Computed values

With r²SCAN, we obtain for cubic TaB (Fm$\bar{3}$m) a volume of 12.0 Å³/atom. When TaB (Cmcm) is measured, the volume is 11.21 Å³/atom (diffraction).
With HSE06, we obtain for monoclinic Na$_{2}$ScSbSe$_{2}$S$_{2}$ (P2/m) a theoretical smallest direct gap of 2.081 eV and a hole mass (harmonic mean over directions) of 0.362 m_e.
With HSE06, we obtain for orthorhombic NbMoCu$_{3}$Al$_{3}$ (Pmm2) (+2.4% axial strain in the [001] direction) a theoretical band gap of 0.00 eV.
Calculations on rhombohedral In$_{5}$N$_{3}$Sb$_{2}$ (R3m) with r²SCAN yield a volume of 21.4 Å³/atom.
Calculations on trigonal RePt$_{2}$SSe$_{5}$ (P3m1) with rVV10+SOC yield a net magnetic moment of 0.11 μB/atom.
With SOGGA, we obtain for monoclinic Ge$_{4}$Sn$_{4}$S$_{2}$Te$_{5}$Se (P2/m) ((001) in-plane biaxial strain of -1.5%) an energy relative to the unstrained cell of 3.081 meV/atom and a mean in-plane stress, positive in tension of -1.266 GPa.
Calculations on orthorhombic TiVGe$_{2}$ (Pmm2) ((100) in-plane biaxial strain of +1.5%) with PBEsol yield a volume of 15.0 Å³/atom.
With HSE06, we obtain for Rb2CaMgSb2 (P-4m2) (+1% uniaxial strain along [001]) a lattice constant a of 5.106 Å, a lattice constant c of 8.683 Å, a density of 3.512 g/cm³, a mean distance to the nearest neighbour of 3.335 Å, a shortest distance from Mg to its first shell of neighbours of 3.066 Å and a longest distance from Mg to its first shell of neighbours of 3.066 Å.
Calculations on trigonal InSiO$_{3}$ (P$\bar{3}$1m) (-1% axial strain in the [1$\bar{1}$00] direction) with r²SCAN yield a hole mass (harmonic mean over directions) of 1.016 m_e, an energy relative to the unstrained cell of 0.932 meV/atom and a uniaxial stress, positive in tension of -2.021 GPa.
With MACE-MPA-0 (machine-learned potential), we obtain for rhombohedral AgAlO$_{2}$ (R3m) a formation energy of -1.70 eV/atom.
With PET-MAD-S 1.6 (machine-learned potential), we obtain for Mg2Hg2ZnSe5 (Imm2) a bulk modulus of 49 GPa.
With PBEsol, we obtain for Cu3Au-type PdCu$_{3}$ a density of states within about 0.2 eV of the Fermi level of 0.386 states/eV per atom, a mean Fermi velocity of 6.897 10⁵ m/s, a shear modulus (Hill average) of 57.58 GPa, a Young's modulus (Hill average) of 156.0 GPa, an elastic constant C11 of 219.0 GPa and an elastic constant C12 of 158.3 GPa.
Calculations on Nb6FeRu (Pm-3) with PET-OMat-S (machine-learned potential) yield a bulk modulus of 196 GPa.
With PET-OMat-S (machine-learned potential), we obtain for hexagonal Nb$_{6}$FeBi$_{2}$ (P$\bar{6}$2m) a volume of 19.6 Å³/atom.
With WC, we obtain for Pb3SnSe3Te (Amm2) (-3% biaxial strain in the (001) plane) a volume of 28.6 Å³/atom.
With GFN1-xTB (tight binding), we obtain for monoclinic Ge$_{3}$SiC$_{2}$ (Cm) (under an applied pressure of 5 GPa) a density of states within about 0.2 eV of the Fermi level of 0.063 states/eV per atom.
Calculations on monoclinic C$_{6}$H$_{8}$N$_{2}$O$_{2}$ (P2$_{1}$/c) with r²SCAN+D3(BJ) yield a theoretical band gap of 2.39 eV.
Calculations on orthorhombic Mn$_{3}$SnN (Cmcm) with r²SCAN (remark: doubtful: it relaxed to a cell whose proportions differ from the given one's by over 8%) yield a density of states within about 0.2 eV of the Fermi level of 0.599 states/eV per atom, a spin polarisation near the Fermi level of -14.32 %, a shear modulus (Hill average) of 43.62 GPa, a Young's modulus (Hill average) of 100.8 GPa, a largest spin moment on one atom of 3.392 μB and a Poisson's ratio (Hill average) of 0.156. In experiments on Mn3SnN (Pm-3m), the ordered moment is 2.5 μB (powder, for Mn, 250 K, neutron diffraction).
Calculations on HfPtVS6 (P312) with v2-sregTM (remark: doubtful: the average over energy may be far from the value at the Fermi level itself, and can even change the other way) yield a density of states within about 0.4 eV of the Fermi level of 0.334 states/eV per atom.
Calculations on orthorhombic NiGe (Pnma) (-0.5% axial strain in the [001] direction) with r²SCAN yield a longest distance from Ni to its first shell of neighbours of 2.804 Å and a mean transverse strain of 0.145 %.
Calculations on trigonal Nb$_{3}$WC$_{2}$N$_{2}$ (P3m1) with PET-OMat-S (machine-learned potential) yield a lowest optical phonon at the zone centre (negative if imaginary) of 100.6 cm⁻¹.
With HSE06, we obtain for monoclinic CaCdAs (C2/m) a volume of 26.0 Å³/atom.
With HSE06, we obtain for tetragonal Cs$_{2}$TeAt$_{6}$ (I4/mmm) a volume of 50.4 Å³/atom.
With r²SCAN, we obtain for W3BC3 (Imm2) (on the lattice of V3BC3) a density of states within about 0.2 eV of the Fermi level of 0.405 states/eV per atom.
With PBEsol, we obtain for tetragonal TaCo$_{4}$Ge$_{6}$ (I$\bar{4}$2m) a volume of 14.3 Å³/atom.
With BEEF-vdW, we obtain for CO$_{2}$ phase I a volume of 16.1 Å³/atom. As measured, it has a volume of 14.82 Å³/atom (150 K, diffraction).
With rVV10, we obtain for trigonal Sc$_{2}$CF$_{2}$ (P$\bar{3}$m1) a volume of 12.6 Å³/atom.
With PBEsol, we obtain for Ag2BeSiS4 (P1) a hole mass (harmonic mean over directions) of 1.364 m_e and an energy relative to the I-4 order of 35.31 meV/atom.
Calculations on triclinic WMo$_{2}$ (P$\bar{1}$) (under an applied pressure of 15 GPa) with r²SCAN yield a volume of 15.1 Å³/atom.
With SevenNet-l3i5 (machine-learned potential), we obtain for orthorhombic GdScCu$_{4}$ (Pnnm) a volume of 16.9 Å³/atom.
Calculations on Al4B3P7 (Imm2) with PBE0-1/3 yield a theoretical band gap of 2.61 eV.
Calculations on rhombohedral In$_{4}$BNAs$_{4}$ (R3m) with r²SCAN yield a volume of 22.8 Å³/atom.